DFT results

Q: What does PBEsol give for tetragonal AlRhMo in I4mm (remark: without LO-TO splitting)?
A: The ω_max(Γ) is 367 cm-1.

Task: estimate the HSE06+D3(BJ) result for monoclinic tellurium(IV) oxide in C2/c.
Answer: average volume per atom 15.1 Å3/atom
Measurements on TeO2 (P41212) find a volume of 14.66 Å³/atom (diffraction).

Q: What does PBEsol give for trigonal Sn2Pt2Rh in P-3m1 (keeping the RhPt2Ga2 lattice)?
A: The lowest Γ-point phonon frequency excluding acoustic modes (imaginary reported as negative) is 90.84 cm-1.

Task: estimate the HSE06 result for rutile molybdenum(IV) oxide in P4_2/mnm.
Answer: electronic DOS in a window of about ±0.2 eV centered on the Fermi energy 0.075 states/eV per atom and spin polarisation of the electronic states near the Fermi level 100 %

Q: What does r2SCAN give for MgCd3S4 in C2/m (on the lattice of MgCd3Se4)?
A: The lowest Γ-point phonon frequency excluding acoustic modes (imaginary reported as negative) is -29.78 cm-1.

Q: What does HSE06 give for monoclinic Pb5MgSSe5 in P2/m ((001) biaxial strain, ε = +4.5%) (remark: without LO-TO splitting)?
A: The ω_max(Γ) is 210 cm-1.

Q: What does PBEsol give for Ba2Sc2O5 in C2/m?
A: The ε(0) is 16.4.

Task: estimate the HSE06 result for rhombohedral AlGeS2 in R-3m (keeping the AlSnS2 lattice) (remark: doubtful: the average over energy may be far from the value at the Fermi level itself, and can even change the other way).
Answer: electronic DOS in a window of about ±0.2 eV centered on the Fermi energy 0.210 states/eV per atom

Task: estimate the PBEsol result for tetragonal HgMgSe2 in I-42d (uniaxial [001] strain of +2%, laterally clamped).
Answer: computed lowest direct bandgap 0.674 eV

Task: estimate the PBEsol result for tetragonal Al6GaSb7 in I-4m2.
Answer: lowest Γ-point phonon frequency excluding acoustic modes (imaginary reported as negative) 37.99 cm-1

Q: What does PBE0 give for monoclinic ScLuLa2O6 in P2_1/c?
A: The computed band gap Eg is 6.85 eV.

Q: What does PET-OMAD-S (machine-learned potential) give for orthorhombic Ga2Al3PAs4 in Imm2 (at a pressure of 0.5 GPa)?
A: The lowest Γ-point phonon frequency excluding acoustic modes (imaginary reported as negative) is 61.86 cm-1.

Q: What does CHGNet 0.3.0 (machine-learned potential) give for SrRhF6 in R-3?
A: The average volume per atom is 16.4 Å3/atom.

Q: What does PBEsol give for orthorhombic Al3GaP3Sb in Amm2?
A: The average volume per atom is 22.3 Å3/atom.

Task: estimate the r2SCAN result for BCT-zinc monoxide (uniaxial strain ∥ [001]: +0.8%).
Answer: lattice constant a 5.508 Å, length of lattice vector c 3.278 Å, ρ 5.435 g/cm³, average nearest-neighbor distance 1.945 Å, shortest center-to-vertex distance in the Zn coordination polyhedron 1.945 Å and maximum first-shell bond length around zinc 2.013 Å
In experiments on unstrained ZnO (zincite, P63mc), the density is 5.606 g/cm³.

Q: What does r2SCAN give for monoclinic BSiGeP in Cc?
A: The average volume per atom is 16.0 Å3/atom.

Task: estimate the HISS+SOC result for monoclinic Hg3Cd2STe4 in Cm.
Answer: computed band gap Eg 0.50 eV

Task: estimate the r2SCAN result for rhombohedral lanthanum aluminium oxide (uniaxial strain ∥ [1-100]: -1.2%) (remark: doubtful: the cells may differ in a second way, such as a distortion that only some of them made, so their differences needn't come from the stated change).
Answer: lattice thermal conductivity perpendicular to the c axis at 300 K 11.51 W/m-K and κph ∥ c at 300 K 11.08 W/m-K
As measured, unstrained LaAlO3 (R-3c) has a thermal conductivity of 9 W/(m K) (295 K).

Q: What does optPBE-vdW give for hexagonal Ag3Ni2Ti3 in P-62m?
A: The computed band gap Eg is 0.00 eV.

Task: estimate the BEEF-vdW result for W8NbMo in P-1.
Answer: computed band gap Eg 0.00 eV

Q: What does r2SCAN give for tetragonal InAuNi2 in P4/mmm (remark: doubtful)?
A: The bulk resistivity at room temperature is 11.8 uOhm cm.

Q: What does HSE03+SOC give for tetragonal Rh2Mo5Ta in P-4m2 (remark: doubtful)?
A: The electronic DOS in a window of about ±0.2 eV centered on the Fermi energy is 0.978 states/eV per atom.

Task: estimate the PBEsol result for orthorhombic MoW2Nb2Ta in Amm2.
Answer: bulk modulus B0 247 GPa

Q: What does PBEsol give for cubic Mg4SrBa in F-43m?
A: The electronic DOS in a window of about ±0.2 eV centered on the Fermi energy is 0.899 states/eV per atom, the unscreened plasma energy averaged over polarisation directions is 3.748 eV and the mean ρ0 × λ over crystal directions is 15.48 10⁻¹⁶ Ω m².

Q: What does HSE06 give for cubic Pb5Sn3Rh4 in P-43m (uniaxial strain ∥ [110]: -1.2%)?
A: The energy difference ΔE with respect to the unstrained lattice is 0.822 meV/atom and the axial stress under uniaxial loading (tensile positive) is -1.390 GPa.

Task: estimate the r2SCAN result for tetragonal BiCa4Se2I in I4/mmm (keeping the Ca4BiTe2I lattice) (remark: without LO-TO splitting).
Answer: ω_max(Γ) 183 cm-1

Task: estimate the DD-RSH-CAM result for rhombohedral NbLiSO6 in R3.
Answer: computed band gap Eg 4.61 eV

Q: What does r2SCAN give for monoclinic Sn2Ca3SrO8 in Pm?
A: The average high-frequency dielectric constant is 3.668 and the isotropically averaged refractive index n(λ → ∞) is 1.915.

Q: What does WC give for orthorhombic Zn2BeS3 in Imm2?
A: The average electron effective mass is 0.22 m_e.

Q: What does GFN1-xTB (tight binding) give for trigonal Al2Ga3TlAs6 in P3m1?
A: The average volume per atom is 24.8 Å3/atom.

Task: estimate the PBEsol result for trigonal Zn2Pt2Ge in P-3m1.
Answer: bulk resistivity at room temperature 17.3 uOhm cm

Task: estimate the HSE06 result for monoclinic Al4PN2Sb in Pm.
Answer: lowest Γ-point phonon frequency excluding acoustic modes (imaginary reported as negative) 98.83 cm-1